Calculated properties

When B2 TiCo (Pm-3m) is calculated with PBE, the mean atomic volume is 13.2 Å³ per atom.
We ran PBEsol on NiHfSi2 (Pmm2, No. 25) and found that its mean atomic volume is 14.5 Å³ per atom.
We ran PET-OMat-S (machine-learned potential) on Bi3CoPt2Lu3 (Imm2, No. 44) and found that its mean atomic volume is 23.6 Å³ per atom.
We ran LDA on VLiCs2S4 (Fddd, No. 70) (ε_[010] = -1.2%, uniaxial) and found that its mean atomic volume is 27.5 Å³ per atom. Experiment gives unstrained VLiCs2S4 (Fddd) a volume of 29.98 Å³/atom (diffraction).
When VTiZrN3 (P3m1, No. 156) (-1% isotropic strain within the (11-20) plane) is calculated with PBEsol, the mean atomic volume is 9.7 Å³ per atom.
We ran SCAN on In2BN3 (P3m1, No. 156) and found that its mean atomic volume is 12.3 Å³ per atom.
We ran optB88-vdW on Tl2As2TiS6 (P-3, No. 147) and found that its mean atomic volume is 25.3 Å³ per atom.
When ordered SnZr0.5Hf0.5O3 (R3m, No. 160) is calculated with PBEsol, the mean atomic volume is 14.3 Å³ per atom.
We ran PBEsol on Hg6SeS2Te3 (P31m) and found that its mean atomic volume is 30.4 Å³ per atom.
We ran PBEsol on Ga2InAs2Sb (Imm2, No. 44) and found that its mean atomic volume is 26.3 Å³ per atom.
When rock-salt HgO (Fm-3m) is calculated with PBE+D3(BJ), the mean atomic volume is 14.6 Å³ per atom. In experiments on HgO (Imm2), the volume is 16.13 Å³/atom (diffraction).
When PbAl2SiO6 (P-3m1) is calculated with LDA, the mean atomic volume is 10.9 Å³ per atom.
When GeSiAs2O (Cc, No. 9) is calculated with PBEsol, the mean atomic volume is 20.4 Å³ per atom.
We ran MACE-MPA-0 (machine-learned potential) on In2CO (R-3m) and found that its mean atomic volume is 14.1 Å³ per atom.
When ordered CdSe0.2Te0.8 (I4/mmm, No. 139) (P = 3 GPa) is calculated with PBEsol, the mean atomic volume is 25.0 Å³ per atom.
When AlInScN3 (Cm, No. 8) (Cm chemical order, 57% hetero-pairs) is calculated with PBE, the mean atomic volume is 13.5 Å³ per atom.
When niobium(V) oxychloride (P-421m, No. 113) (ε_[100] = +2.4%, uniaxial) is calculated with rev-vdW-DF2, the mean atomic volume is 23.1 Å³ per atom. When unstrained NbOCl3 (P-421m) is measured, the volume is 23.43 Å³/atom (diffraction).
When Li3LaBi2 (P-3m1) (+1% biaxial strain in the (0001) plane) is calculated with PBE+D3(BJ), the mean atomic volume is 23.7 Å³ per atom. Experiment gives unstrained Li3LaBi2 (P-3m1) a volume of 24.06 Å³/atom (200 K, diffraction).
When RbBF4 (Cmcm) is calculated with SevenNet-0+D3(BJ) (machine-learned potential), the mean atomic volume is 18.0 Å³ per atom. When RbBF4 (Pnma) is measured, the volume is 15.61 Å³/atom (diffraction).
We ran PBE on rock-salt gallium(III) arsenide (Fm-3m, No. 225) and found that its mean atomic volume is 19.6 Å³ per atom. Experiment gives GaAs (F-43m) a volume of 22.59 Å³/atom (diffraction).
We ran PBE on YHF (F-43m) (at 12 GPa) and found that its mean atomic volume is 11.9 Å³ per atom.
When CoNiSi4 (P4/mmm) is calculated with CHGNet 0.3.0 (machine-learned potential), the mean atomic volume is 13.1 Å³ per atom.
We ran MACE-MPA-0 (machine-learned potential) on BiTi8O7 (Cmmm, No. 65) (+2.4% isotropic strain within the (001) plane) and found that its mean atomic volume is 13.1 Å³ per atom.
When Sn2ZrGeSi2N8 (Pm, No. 6) is calculated with MACE-MPA-0 (machine-learned potential), the mean atomic volume is 14.2 Å³ per atom.